Relaxed structures from a DFT study of interstitial W in InAs (F-43m)

They can include metastable forms and reference structures, such as a clean host or a free molecule. Learned potentials proposed many of the starting structures, and made any amorphous part.

A periodic cell (As27In27W, charge +4, atomic moments summing to 1.6 μB), relaxed in r2SCAN+rVV10:
55
Lattice="9.1235 0 -9.1235 0 9.1235 -9.1235 9.1235 9.1235 0" pbc="T T T"
As 13.748 13.624 -16.765
As 10.741 10.639 -16.701
As 16.75 16.663 -16.731
As 10.677 7.554 -13.675
As 13.767 10.531 -13.745
As 16.76 13.636 -13.709
As 13.659 16.626 -13.669
As 7.648 10.63 -13.638
As 10.824 13.689 -13.543
In 9.153 9.05 -12.184
In 12.185 11.817 -12.177
W 12.193 15.283 -12.162
In 6.286 6.072 -12.146
As 13.556 13.671 -10.804
As 10.676 4.54 -10.654
As 13.707 7.554 -10.659
As 16.736 10.627 -10.696
As 10.701 16.629 -10.684
As 7.642 7.609 -10.594
As 10.615 10.532 -10.597
As 4.631 10.643 -10.612
As 7.621 13.626 -10.626
In 6.168 2.975 -9.057
In 9.167 6.036 -9.148
In 12.206 9.044 -9.14
In 6.131 9.134 -9.097
In 9.163 12.137 -9.126
In 9.057 0.128 -9
In 3.096 6.043 -8.938
As 7.631 4.576 -7.603
As 4.635 7.604 -7.591
As 10.623 7.599 -7.626
As 13.639 10.635 -7.627
As 7.639 10.654 -7.601
As 10.64 13.636 -7.578
In 12.173 6.038 -6.289
In 6.21 0.128 -6.201
In 3.066 3.044 -6.052
In 9.104 2.985 -6.135
In 6.085 6.033 -6.069
In 0.039 6.073 -6.057
In 3.054 9.042 -6.072
In 9.139 9.122 -6.103
In 6.107 12.136 -6.084
As 4.582 4.537 -4.556
As 7.611 7.601 -4.621
As 10.629 10.645 -4.593
In 6.093 3.039 -3.054
In 8.966 6.067 -3.063
In 3.072 0.178 -3.042
In 0.041 3.046 -3.031
In 3.069 6.046 -3.042
In 6.106 9.05 -3.028
In 3.064 3.038 -0.035
In 6.1 6.068 -0.034

A periodic cell (As27In27W), relaxed in r2SCAN+rVV10 with forces of up to 0.19 eV/Å left:
55
Lattice="9.1235 0 -9.1235 0 9.1235 -9.1235 9.1235 9.1235 0" pbc="T T T"
In 15.162 15.229 -18.131
As 10.653 10.648 -16.735
As 16.796 16.714 -16.719
As 13.683 13.677 -16.637
In 6.22 9.046 -15.074
In 9.282 12.23 -15.133
In 12.29 15.157 -15.024
As 16.777 13.659 -13.758
As 10.654 7.594 -13.711
As 13.748 10.533 -13.734
As 7.684 10.705 -13.642
As 13.518 16.926 -13.502
As 10.692 13.7 -13.266
In 15.282 15.133 -12.275
In 12.182 6.112 -12.172
In 9.12 9.074 -12.16
In 9.091 3.101 -12.118
In 12.226 11.856 -12.131
W 12.579 14.894 -12.072
As 10.789 16.619 -11.377
As 7.586 7.534 -10.68
As 4.501 10.731 -10.669
As 10.665 4.593 -10.637
As 13.705 7.595 -10.611
As 10.65 10.498 -10.568
As 16.914 10.49 -10.61
As 13.629 13.399 -10.481
As 7.456 13.66 -10.547
In 6.015 9.1 -9.26
In 11.96 15.447 -9.294
In 0.307 8.867 -9.172
In 9.117 12.141 -9.179
In 12.165 3.091 -9.077
In 9.156 6.109 -9.099
In 6.314 2.862 -9.007
In 12.217 9.057 -9.002
As 10.65 13.757 -7.78
As 4.484 7.606 -7.736
As 7.568 10.587 -7.713
As 7.686 4.553 -7.563
As 10.711 7.501 -7.476
As 13.791 10.556 -7.514
In 12.223 12.282 -6.271
In 6.002 6.072 -6.222
In 3.045 9.107 -6.128
In 9.109 9.107 -6.146
In 6.126 12.105 -6.107
In 9.189 15.16 -6.123
As 10.458 10.951 -4.835
As 7.465 7.641 -4.709
As 4.548 4.588 -4.612
In 2.894 0.509 -3.282
In 6.054 3.062 -3.073
In 8.74 6.03 -3.098
In 6.123 9.118 -2.997

A periodic cell (As27In27W), relaxed in r2SCAN+rVV10 with forces of up to 0.20 eV/Å left:
55
Lattice="9.1235 0 -9.1235 0 9.1235 -9.1235 9.1235 9.1235 0" pbc="T T T"
As 10.747 10.596 -16.79
As 13.672 13.667 -16.793
As 16.658 16.737 -16.807
In 9.408 12.26 -15.314
In 18.181 15.266 -15.241
As 7.511 10.756 -13.911
As 10.61 7.659 -13.756
As 13.709 10.658 -13.682
As 16.686 13.706 -13.728
As 13.64 16.693 -13.706
As 10.753 13.704 -13.614
In 6.073 6.095 -12.167
In 9.168 9.271 -12.224
In 18.157 12.193 -12.165
In 15.23 9.184 -12.125
In 12.293 12.213 -12.087
In 9.146 15.187 -12.14
As 10.836 4.499 -10.904
As 7.645 7.665 -10.761
As 13.651 7.642 -10.709
As 4.574 10.498 -10.683
As 10.682 10.708 -10.651
As 7.528 13.657 -10.718
As 16.772 10.65 -10.58
As 13.857 13.646 -10.522
As 10.715 16.586 -10.546
In 9.324 6.105 -9.476
In 9.039 12.141 -9.192
In 6.075 8.99 -9.116
In 12.285 9.287 -9.108
In 9.175 18.2 -9.135
In 6.409 3.13 -8.98
In 3.123 5.944 -8.996
As 10.685 7.612 -7.738
As 7.546 10.595 -7.651
As 10.491 13.652 -7.609
As 8.008 4.856 -7.528
As 4.644 7.474 -7.496
As 13.556 10.89 -7.259
W 6.268 3.187 -6.223
In 12.136 6.083 -6.162
In 8.929 8.857 -6.242
In 15.085 9.051 -6.176
In 3.115 9.101 -6.098
In 6.068 12.159 -6.121
In 11.473 11.827 -5.975
In 6.109 5.925 -5.905
As 4.284 4.097 -4.806
As 7.525 7.53 -4.473
As 10.196 10.275 -4.408
In 3.198 6.123 -3.322
In 5.923 3.071 -3.036
In 12.087 9.047 -3.046
In 3.093 3.001 -0.108
In 6.027 6.086 -0.088

A periodic cell (As27In27W, charge +1, atomic moments summing to 2.3 μB), relaxed in r2SCAN+rVV10 with forces of up to 0.18 eV/Å left:
55
Lattice="9.1235 0 -9.1235 0 9.1235 -9.1235 9.1235 9.1235 0" pbc="T T T"
In 15.212 15.224 -18.22
As 10.67 10.699 -16.672
As 13.694 13.665 -16.73
As 16.715 16.769 -16.712
In 15.192 12.158 -15.191
In 18.224 15.221 -15.208
In 9.191 12.273 -15.129
As 13.742 16.715 -13.758
As 10.624 7.591 -13.682
As 13.73 10.53 -13.733
As 16.725 13.668 -13.694
As 7.643 10.707 -13.642
As 10.833 13.743 -13.473
In 6.156 6.108 -12.185
In 12.154 6.099 -12.151
In 9.075 9.079 -12.17
In 12.152 11.845 -12.158
In 9.121 3.056 -12.149
W 12.159 15.462 -12.147
As 13.489 13.716 -10.824
As 16.669 10.702 -10.658
As 10.637 4.571 -10.639
As 7.587 7.588 -10.603
As 13.685 7.592 -10.625
As 10.579 10.531 -10.577
As 4.567 10.655 -10.623
As 7.58 13.667 -10.615
As 10.544 16.721 -10.572
In 6.01 3.147 -9.158
In 12.154 3.054 -9.128
In 9.098 6.049 -9.102
In 6.078 9.132 -9.108
In 12.175 9.078 -9.074
In 9.121 12.161 -9.117
In 9.054 0.181 -9.042
In 2.999 6.116 -9.033
As 7.597 4.529 -7.587
As 4.585 7.586 -7.598
As 10.599 7.587 -7.594
As 7.597 10.652 -7.592
As 13.643 10.696 -7.629
As 10.617 13.673 -7.586
In 12.184 6.105 -6.169
In 6.142 0.183 -6.125
In 3.029 3.059 -6.06
In 6.081 6.046 -6.083
In 3.015 9.074 -6.111
In 9.114 9.129 -6.071
As 7.59 7.589 -4.587
As 10.62 10.656 -4.561
As 4.542 4.572 -4.545
In 3.033 0.103 -3.03
In 6.061 3.058 -3.034
In 9.015 6.106 -3.005
In 6.112 9.081 -3.011

A periodic cell (As27In27W, charge +3, atomic moments summing to 2.5 μB), relaxed in r2SCAN+rVV10 with forces of up to 0.16 eV/Å left:
55
Lattice="9.1235 0 -9.1235 0 9.1235 -9.1235 9.1235 9.1235 0" pbc="T T T"
In 15.002 15.052 -18.14
In 9.416 9.393 -17.968
As 16.71 16.722 -16.866
As 13.619 13.588 -16.611
As 10.863 10.796 -16.49
As 10.613 7.574 -13.667
As 7.593 10.629 -13.656
As 13.63 10.704 -13.732
As 10.734 13.594 -13.74
As 16.735 13.683 -13.652
As 13.697 16.718 -13.668
In 9.194 15.06 -12.37
In 15.077 9.173 -12.297
In 9.12 9.116 -12.152
In 6.095 6.087 -12.146
In 12.175 12.15 -12.071
As 10.489 16.716 -10.659
As 10.617 4.538 -10.64
As 7.604 7.602 -10.64
As 13.728 7.599 -10.623
As 16.751 10.457 -10.61
As 4.574 10.63 -10.641
As 10.626 10.626 -10.634
As 13.709 13.684 -10.634
As 7.635 13.8 -10.598
In 9.11 6.076 -9.138
In 6.088 9.113 -9.126
In 12.148 9.129 -9.097
In 15.188 12.112 -9.1
In 9.147 12.167 -9.095
In 12.12 15.17 -9.118
As 7.604 4.54 -7.632
As 4.562 7.574 -7.641
As 10.628 7.576 -7.62
As 7.603 10.626 -7.622
As 13.65 10.641 -7.594
As 10.655 13.656 -7.582
In 6.051 0.042 -6.09
In 3.059 3.051 -6.051
In 6.063 6.045 -6.107
In 12.158 6.144 -6.072
In 9.145 9.13 -6.107
In 6.175 12.146 -6.06
In 9.13 15.175 -6.108
In 9.038 3.061 -6.043
In 3.105 8.982 -6.014
As 4.57 4.563 -4.552
As 10.643 10.633 -4.59
As 7.606 7.6 -4.541
In 3.028 0.038 -3.065
In 9.142 12.107 -3.051
In 6.083 3.076 -3.026
In 3.031 6.046 -3.045
W 7.804 7.711 -1.297
In 3.069 3.063 -0.064

A periodic cell (As27In27W, charge +1, atomic moments summing to 2.3 μB), relaxed in r2SCAN+rVV10:
55
Lattice="9.1235 0 -9.1235 0 9.1235 -9.1235 9.1235 9.1235 0" pbc="T T T"
As 10.587 10.612 -16.809
As 13.633 13.651 -16.795
As 16.664 16.654 -16.819
In 9.268 12.08 -15.092
As 10.582 7.557 -13.769
As 7.548 10.615 -13.775
As 13.641 10.583 -13.785
As 16.657 13.649 -13.782
As 13.651 16.744 -13.735
As 10.751 13.671 -13.612
In 9.057 9.085 -12.258
In 15.202 15.22 -12.276
In 15.115 9.09 -12.186
In 18.159 12.161 -12.242
In 9.121 15.176 -12.189
In 12.223 12.086 -12.141
As 13.601 7.488 -10.757
As 10.571 4.519 -10.71
As 7.565 7.58 -10.697
As 4.531 10.646 -10.704
As 10.574 10.591 -10.721
As 7.562 13.652 -10.727
As 10.618 16.745 -10.706
As 16.624 10.657 -10.645
As 13.759 13.746 -10.605
W 14.286 11.333 -10.064
In 9.27 6.247 -9.223
In 6.04 9.112 -9.191
In 12.176 9.099 -9.249
In 9.062 12.122 -9.211
In 12.082 15.217 -9.16
In 6.623 3.752 -8.614
As 4.533 7.579 -7.67
As 7.562 10.611 -7.672
As 13.721 10.657 -7.727
As 10.577 13.648 -7.701
As 10.73 7.683 -7.608
As 8.113 5.051 -7.126
In 2.972 9.079 -6.17
In 15.182 9.066 -6.185
In 6.024 12.12 -6.17
In 12.12 12.162 -6.199
In 9.074 15.167 -6.161
In 12.173 6.056 -6.118
In 9.103 9.149 -6.133
In 6.012 6.24 -5.973
As 4.524 4.522 -4.662
As 10.62 10.664 -4.617
As 7.629 7.675 -4.513
In 2.956 5.993 -3.152
In 6.047 3.025 -3.122
In 12.137 9.141 -3.095
In 2.992 3.025 -0.064
In 6.018 6.028 -0.093
In 9.045 9.073 -0.052

A periodic cell (As64In64W, charge +1, atomic moments summing to 2.3 μB), relaxed in r2SCAN+rVV10:
129
Lattice="-12.1647 0 12.1647 0 12.1647 12.1647 -12.1647 12.1647 0" pbc="T T T"
In -5.898 3.226 3.009
In -12.16 9.134 3.049
In -9.121 12.164 3.041
In -12.167 15.195 3.042
In -9.107 6.107 3.055
In -15.198 12.172 3.057
As -4.445 4.671 4.618
As -7.586 7.616 4.575
As -10.637 10.648 4.569
As -13.68 13.683 4.577
In -12.166 6.091 6.091
In -6.052 6.133 6.109
In -9.122 9.126 6.088
In -12.163 12.155 6.092
In -6.082 12.161 6.079
In -15.161 15.219 6.111
In -9.121 15.191 6.086
In -18.092 12.115 6.235
In -9.15 3.226 6.262
As -10.632 7.599 7.609
As -4.527 7.641 7.633
As -13.685 10.64 7.611
As -7.597 10.643 7.606
As -10.642 13.677 7.611
As -13.651 16.743 7.636
As -7.543 4.67 7.716
As -16.623 13.712 7.702
In -18.236 9.121 9.117
In -12.175 9.1 9.114
In -6.063 9.157 9.139
In -21.27 12.171 9.129
In -9.122 12.155 9.12
In -12.121 15.221 9.14
In -15.184 18.264 9.143
In -9.123 6.138 9.192
In -15.132 12.16 9.193
In -18.215 15.218 9.166
As -10.634 4.526 10.615
As -13.679 7.579 10.645
As -16.712 10.639 10.643
As -10.633 10.618 10.64
As -19.748 13.681 10.648
As -7.606 13.686 10.633
As -7.559 7.618 10.672
As -4.567 10.677 10.678
As -13.639 13.716 10.685
As -16.689 16.742 10.675
As -10.627 16.771 10.65
As -13.672 19.795 10.656
In -12.194 5.987 12.132
In -12.167 12.149 12.149
In -9.086 15.246 12.123
In -18.231 6.094 12.161
In -9.159 9.034 12.159
In -21.278 9.134 12.167
In -15.205 9.102 12.152
In -3.034 9.143 12.174
In -24.322 12.167 12.17
In -18.233 12.153 12.165
In -6.145 12.165 12.19
In -21.284 15.194 12.159
In -15.185 15.22 12.204
In -3.061 15.184 12.155
In -18.222 18.244 12.196
In -12.152 18.279 12.175
As -13.711 4.527 13.691
As -10.671 7.488 13.653
As -16.712 7.602 13.694
As -19.757 10.648 13.69
As -13.676 10.623 13.693
As -7.721 10.63 13.717
As -22.804 13.686 13.688
As -16.713 13.676 13.684
As -4.58 13.669 13.697
As -10.633 13.755 13.684
As -19.754 16.705 13.678
As -7.591 16.745 13.696
As -13.676 16.768 13.7
As -16.723 19.799 13.699
As -10.629 19.784 13.698
As -13.68 22.821 13.696
W -10.072 11.342 14.272
In -15.131 6.139 15.203
In -12.16 9.035 15.168
In -18.237 9.126 15.204
In -6.127 9.107 15.217
In -15.203 12.154 15.204
In -18.24 15.19 15.205
In -12.197 15.24 15.235
In -21.29 18.196 15.2
In -15.21 18.273 15.225
In -8.626 12.895 15.709
As -10.608 10.623 16.622
As -16.719 10.643 16.729
As -19.764 13.68 16.727
As -13.69 13.685 16.72
As -22.813 16.706 16.737
As -16.721 16.72 16.718
As -10.63 16.742 16.733
As -19.773 19.723 16.718
As -13.676 19.782 16.739
As -16.736 22.802 16.715
As -13.651 7.62 16.765
As -7.126 14.166 17.198
In -12.137 12.166 18.187
In -15.21 15.207 18.25
In -18.24 18.223 18.249
In -21.271 21.264 18.21
In -15.186 9.157 18.261
In -24.295 18.245 18.269
In -15.211 21.285 18.252
As -10.627 13.671 19.747
As -13.65 10.677 19.762
As -16.725 13.681 19.764
As -19.773 16.721 19.769
As -13.684 16.722 19.763
As -22.793 19.795 19.774
As -16.728 19.756 19.762
As -19.774 22.802 19.758
In -12.154 9.142 21.294
In -15.2 12.179 21.292
In -18.24 15.208 21.278
In -12.17 15.184 21.265
In -15.206 18.241 21.285
In -21.264 18.273 21.283
As -13.677 13.685 22.813
As -16.728 16.723 22.806
As -19.75 19.784 22.816
As -22.796 22.821 22.812

A periodic cell (As27In27W, charge +2), relaxed in r2SCAN+rVV10:
55
Lattice="9.1235 0 -9.1235 0 9.1235 -9.1235 9.1235 9.1235 0" pbc="T T T"
As 10.605 10.633 -16.785
As 13.63 13.66 -16.805
As 16.654 16.694 -16.822
In 9.285 12.102 -15.077
As 10.585 7.538 -13.774
As 13.601 10.633 -13.788
As 16.646 13.666 -13.783
As 7.586 10.643 -13.739
As 13.684 16.737 -13.706
As 10.713 13.762 -13.647
In 9.098 9.087 -12.261
In 6.129 6.117 -12.225
In 15.006 9.075 -12.229
In 12.171 12.176 -12.2
As 13.562 7.429 -10.789
As 10.59 10.646 -10.75
As 10.522 4.453 -10.723
As 7.605 7.613 -10.671
As 4.535 10.64 -10.698
As 7.551 13.662 -10.721
As 10.645 16.733 -10.685
As 16.579 10.619 -10.632
As 13.752 13.657 -10.626
W 14.336 11.301 -10.017
In 12.133 9.079 -9.336
In 9.304 6.238 -9.232
In 6.051 9.13 -9.181
In 9.057 12.136 -9.213
In 12.117 15.218 -9.129
In 6.725 3.634 -8.534
As 13.737 10.612 -7.771
As 4.554 7.594 -7.653
As 7.564 10.632 -7.668
As 10.569 13.663 -7.71
As 10.748 7.704 -7.612
As 8.118 5.089 -7.113
In 2.966 9.074 -6.158
In 6.021 12.14 -6.175
In 12.058 12.117 -6.241
In 9.051 15.191 -6.178
In 12.21 6.089 -6.128
In 15.222 9.098 -6.125
In 9.089 9.153 -6.146
In 5.995 6.238 -5.94
As 4.513 4.455 -4.707
As 10.621 10.626 -4.62
As 7.615 7.705 -4.49
In 2.916 5.91 -3.191
In 8.992 12.11 -3.182
In 6.041 3.027 -3.107
In 12.151 9.129 -3.085
In 9.097 6.084 -3.031
In 2.998 3.025 -0.069
In 6.024 6.045 -0.081
In 9.09 9.088 -0.027

A periodic cell (As27In27W, charge +4, net moment 2 μB), relaxed in HSE06:
55
Lattice="9.1235 0 -9.1235 0 9.1235 -9.1235 9.1235 9.1235 0" pbc="T T T"
As 10.711 10.668 -16.698
As 13.716 13.666 -16.737
As 16.726 16.706 -16.729
In 9.137 6.099 -15.193
In 15.197 12.156 -15.197
As 13.744 10.53 -13.75
As 10.649 7.57 -13.676
As 16.73 13.67 -13.715
As 13.638 16.674 -13.654
As 7.632 10.668 -13.619
As 10.818 13.689 -13.514
In 9.136 3.082 -12.162
In 9.122 9.056 -12.18
In 12.16 11.791 -12.171
W 12.17 15.341 -12.162
In 6.245 6.078 -12.134
As 13.509 13.677 -10.825
As 13.678 7.568 -10.654
As 16.7 10.661 -10.713
As 10.682 16.674 -10.69
As 10.646 4.565 -10.648
As 7.609 7.621 -10.592
As 10.583 10.531 -10.584
As 4.61 10.691 -10.597
As 7.6 13.665 -10.615
In 6.138 3.001 -9.065
In 12.161 3.08 -9.139
In 9.138 6.056 -9.14
In 15.195 6.096 -9.14
In 12.182 9.051 -9.126
In 6.104 9.154 -9.098
In 9.135 12.155 -9.129
In 9.015 0.181 -9.005
In 3.077 6.072 -8.96
As 7.603 4.591 -7.6
As 4.611 7.62 -7.593
As 10.594 7.617 -7.613
As 7.608 10.676 -7.597
As 13.616 10.661 -7.629
As 10.617 13.67 -7.598
In 12.141 6.075 -6.252
In 6.202 0.181 -6.196
In 9.086 3.018 -6.122
In 3.044 3.082 -6.068
In 6.064 6.057 -6.063
In 3.02 9.053 -6.082
In 9.11 9.149 -6.097
As 4.555 4.565 -4.556
As 7.596 7.617 -4.612
As 10.603 10.69 -4.603
In 8.962 6.078 -3.064
In 3.048 0.244 -3.039
In 6.07 3.082 -3.044
In 3.039 6.064 -3.04
In 6.081 9.053 -3.027

A periodic cell (As27In27W, charge +2, net moment 2 μB), relaxed in HSE06:
55
Lattice="9.1235 0 -9.1235 0 9.1235 -9.1235 9.1235 9.1235 0" pbc="T T T"
As 10.608 10.628 -16.806
As 13.646 13.665 -16.802
As 16.671 16.69 -16.809
In 9.26 12.076 -15.1
As 10.591 7.575 -13.766
As 7.55 10.633 -13.752
As 13.637 10.61 -13.775
As 16.673 13.656 -13.789
As 10.695 13.721 -13.661
As 13.672 16.726 -13.72
In 9.057 9.081 -12.258
In 12.128 12.106 -12.226
In 15.213 15.175 -12.25
As 10.606 4.543 -10.709
As 7.554 7.582 -10.7
As 13.641 7.578 -10.722
As 4.529 10.642 -10.703
As 10.574 10.61 -10.725
As 16.65 10.647 -10.713
As 7.554 13.666 -10.71
As 10.638 16.722 -10.682
As 13.713 13.602 -10.65
W 14.304 11.237 -10.042
In 9.248 6.23 -9.241
In 6.04 9.12 -9.193
In 12.088 9.08 -9.218
In 9.06 12.136 -9.203
In 12.114 15.172 -9.143
In 6.675 3.618 -8.593
As 4.535 7.582 -7.678
As 7.555 10.625 -7.677
As 13.642 10.642 -7.709
As 10.569 13.655 -7.687
As 10.68 7.648 -7.594
As 8.087 5.03 -7.157
In 2.982 9.082 -6.171
In 15.195 9.086 -6.156
In 6.03 12.137 -6.171
In 12.092 12.199 -6.153
In 9.077 15.195 -6.159
In 12.195 6.069 -6.129
In 9.093 9.172 -6.143
In 5.999 6.218 -5.998
As 4.528 4.541 -4.633
As 7.643 7.64 -4.562
As 10.625 10.646 -4.607
In 6.042 3.033 -3.099
In 2.987 6.058 -3.129
In 6.028 9.078 -3.148
In 12.145 9.125 -3.085
In 9.081 12.2 -3.14
In 9.104 6.068 -3.037
In 3.008 3.033 -0.067
In 6.032 6.056 -0.076
In 9.075 9.086 -0.039

A periodic cell (As27In27W, charge +1, net moment 3 μB), relaxed in HSE06 with forces of up to 0.14 eV/Å left:
55
Lattice="9.1235 0 -9.1235 0 9.1235 -9.1235 9.1235 9.1235 0" pbc="T T T"
As 16.711 16.686 -16.752
As 10.657 10.615 -16.746
As 13.669 13.671 -16.735
In 9.253 12.207 -15.247
In 15.144 18.019 -15.164
As 10.652 7.585 -13.74
As 13.688 10.635 -13.713
As 7.473 10.679 -13.743
As 16.72 13.675 -13.721
As 10.661 13.681 -13.636
As 13.605 16.639 -13.63
In 9.163 9.154 -12.241
In 12.207 12.153 -12.171
In 15.217 15.171 -12.185
In 6.039 12.164 -12.081
In 9.123 15.203 -12.14
In 12.129 18.22 -12.126
As 10.685 4.52 -10.732
As 13.702 7.577 -10.69
As 7.586 7.652 -10.743
As 16.741 10.629 -10.701
As 10.648 10.655 -10.679
As 13.701 13.692 -10.654
As 4.53 10.61 -10.625
As 7.609 13.673 -10.637
As 10.624 16.704 -10.594
In 6.199 3.105 -9.255
In 9.187 6.136 -9.324
In 12.148 9.083 -9.206
In 12.155 3.038 -9.127
In 3.055 6.059 -9.114
In 6.096 9.116 -9.137
In 18.206 9.138 -9.115
In 9.121 12.139 -9.133
As 10.628 7.576 -7.657
As 4.576 7.593 -7.629
As 7.603 10.626 -7.616
As 10.63 13.667 -7.625
As 7.755 4.719 -7.535
As 13.503 10.498 -7.387
W 6.244 2.767 -6.589
In 12.12 6.054 -6.117
In 6.118 6.158 -6.08
In 3.064 9.109 -6.107
In 9.112 9.086 -6.12
In 6.079 12.152 -6.107
In 9.118 15.188 -6.112
In 11.99 12.134 -6.006
As 4.622 4.478 -4.663
As 7.625 7.608 -4.534
As 10.572 10.569 -4.517
In 3.085 6.065 -3.122
In 6.079 9.126 -3.07
In 9.096 12.157 -3.076
In 6.061 6.055 -0.016

A periodic cell (As27In27W, charge +1, net moment 1 μB), relaxed in HSE06 with forces of up to 0.13 eV/Å left:
55
Lattice="9.1235 0 -9.1235 0 9.1235 -9.1235 9.1235 9.1235 0" pbc="T T T"
In 15.241 15.228 -18.213
As 13.734 13.623 -16.758
As 10.681 10.706 -16.679
As 16.729 16.806 -16.726
In 18.216 15.226 -15.235
In 9.221 12.294 -15.137
As 13.824 16.624 -13.839
As 10.634 7.567 -13.697
As 13.734 10.513 -13.735
As 7.675 10.722 -13.657
As 16.743 13.634 -13.735
As 10.881 13.785 -13.459
In 9.124 3.053 -12.167
In 6.177 6.051 -12.211
In 9.095 9.066 -12.19
In 12.16 11.856 -12.169
W 12.161 15.66 -12.178
As 13.439 13.775 -10.874
As 10.645 4.557 -10.651
As 16.655 10.725 -10.668
As 7.594 7.566 -10.645
As 13.698 7.568 -10.633
As 10.594 10.511 -10.596
As 4.592 10.661 -10.633
As 7.586 13.633 -10.592
As 10.498 16.626 -10.504
In 15.117 12.305 -9.18
In 9.081 0.196 -9.087
In 9.119 6.055 -9.127
In 6.064 9.082 -9.144
In 12.192 9.069 -9.095
In 9.118 12.096 -9.11
In 2.975 6.069 -9.003
As 13.652 10.706 -7.65
As 7.608 4.548 -7.6
As 4.571 7.567 -7.604
As 10.635 7.569 -7.607
As 7.605 10.564 -7.601
As 10.597 13.624 -7.571
In 12.227 6.064 -6.211
In 6.132 0.194 -6.113
In 3.034 3.042 -6.059
In 6.089 6.055 -6.082
In 3.019 9.067 -6.112
In 9.151 9.083 -6.056
In 6.092 12.096 -6.093
As 4.56 4.557 -4.559
As 7.608 7.569 -4.564
As 10.628 10.648 -4.559
In 3.051 0.118 -3.027
In 6.085 3.056 -3.042
In 3.044 6.075 -3.041
In 9.017 6.053 -2.993
In 6.113 9.072 -3.014
In 3.046 3.046 -0.021

A periodic cell (As27In27W, charge +1, net moment 3 μB), relaxed in HSE06 with forces of up to 0.14 eV/Å left:
55
Lattice="9.1235 0 -9.1235 0 9.1235 -9.1235 9.1235 9.1235 0" pbc="T T T"
In 15.231 15.214 -18.226
As 13.734 13.611 -16.767
As 10.673 10.691 -16.69
As 16.728 16.773 -16.727
In 18.226 15.214 -15.225
As 13.867 16.576 -13.856
As 10.634 7.579 -13.695
As 13.704 10.582 -13.703
As 7.644 10.692 -13.656
As 16.77 13.609 -13.731
As 10.758 13.748 -13.575
In 6.223 6.045 -12.222
In 12.165 6.086 -12.164
In 9.123 9.093 -12.178
In 12.172 12.014 -12.158
W 12.137 15.689 -12.195
As 13.576 13.762 -10.752
As 16.686 10.692 -10.674
As 10.648 4.566 -10.648
As 7.61 7.589 -10.644
As 13.696 7.577 -10.635
As 10.628 10.582 -10.624
As 4.573 10.658 -10.634
As 7.563 13.608 -10.598
As 10.471 16.574 -10.468
In 6.048 3.114 -9.157
In 9.089 0.144 -9.089
In 9.128 6.075 -9.129
In 6.062 9.096 -9.143
In 12.184 9.092 -9.119
In 9.114 12.101 -9.109
In 2.982 6.046 -8.984
As 7.602 4.574 -7.604
As 4.56 7.59 -7.597
As 10.645 7.588 -7.611
As 7.606 10.566 -7.6
As 13.656 10.692 -7.641
As 10.597 13.61 -7.559
In 12.227 6.053 -6.223
In 6.121 0.144 -6.117
In 3.042 3.046 -6.056
In 9.156 3.11 -6.052
In 6.076 6.075 -6.079
In 3.025 9.094 -6.085
In 9.153 9.094 -6.054
In 6.096 12.101 -6.092
As 4.557 4.566 -4.558
As 7.595 7.587 -4.564
As 10.64 10.655 -4.564
In 3.044 0.113 -3.035
In 0.026 3.045 -3.039
In 6.059 3.046 -3.045
In 8.982 6.05 -2.983
In 6.087 9.092 -3.026
In 3.041 3.049 -0.023

A periodic cell (As27In27W), relaxed in HSE06 with forces of up to 0.10 eV/Å left:
55
Lattice="9.1235 0 -9.1235 0 9.1235 -9.1235 9.1235 9.1235 0" pbc="T T T"
In 12.244 12.249 -18.082
In 15.163 15.176 -18.071
As 10.63 10.714 -16.667
As 16.698 16.797 -16.692
As 13.984 13.438 -16.382
In 18.075 15.171 -15.159
In 12.226 9.288 -15.126
In 9.117 12.218 -15.141
As 13.967 10.992 -13.954
As 16.388 13.441 -13.965
As 10.644 7.593 -13.743
As 7.561 10.674 -13.662
W 13.649 13.634 -13.672
As 10.585 13.773 -13.581
As 13.619 16.753 -13.621
In 9.095 9.083 -12.248
In 15.142 9.291 -12.217
In 18.086 12.243 -12.232
In 6.06 6.11 -12.083
In 12.125 6.121 -12.123
In 12.045 12.094 -12.098
As 10.654 4.492 -10.651
As 7.65 7.517 -10.693
As 10.653 10.525 -10.677
As 13.745 7.597 -10.647
As 4.543 10.694 -10.596
As 16.683 10.704 -10.617
As 7.553 13.722 -10.581
As 13.561 13.732 -10.602
As 10.587 16.812 -10.579
In 9.26 12.241 -9.252
In 6.03 9.014 -9.24
In 9.09 0.107 -9.067
In 9.123 5.983 -9.131
In 2.97 6.171 -9.061
In 12.242 9.099 -9.12
In 15.138 12.209 -9.123
As 8.147 10.128 -8.131
As 10.687 7.527 -7.674
As 7.558 4.565 -7.569
As 4.538 7.663 -7.554
As 13.653 10.673 -7.569
As 10.59 13.726 -7.554
In 6.665 11.572 -6.655
In 3.015 3.081 -6.058
In 6.065 6.12 -6.061
In 12.087 6.126 -6.09
In 6.028 0.011 -6.035
In 9.261 9.006 -6.019
As 4.538 4.602 -4.534
As 7.556 7.667 -4.537
As 10.604 10.697 -4.537
In 2.987 0.065 -2.979
In 6.061 3.078 -3.01
In 9.052 6.178 -2.951
